[DFT (r2SCAN)] BaAuInAl2 (I4mm): intensity reflection coefficient at 450 nm = 53 %, intensity reflection coefficient at 550 nm = 57 %, intensity reflection coefficient at 633 nm = 60 %, intensity reflection coefficient at 650 nm = 59 %
[r²SCAN shifted to the HSE06 gap] CsGaO3Rb2 (C2/m): principal refractive index at 589 nm (axis inclined 32° to c) = 1.74, nb(589 nm) = 1.77, real part of the refractive index at 589 nm with the electric field 45° off the a axis = 1.78
[DFT (r2SCAN)] CuF6Sr2 (I4/mmm): volume = 13.4 Å³ per atom [experiment: CuF6Sr2 (Cmce): volume = 14.88 Å³/atom (diffraction)]
[DFT (r2SCAN)] F6PaRb2 (P4_2/mnm): Pa magnetic moment = 0.79 Bohr magnetons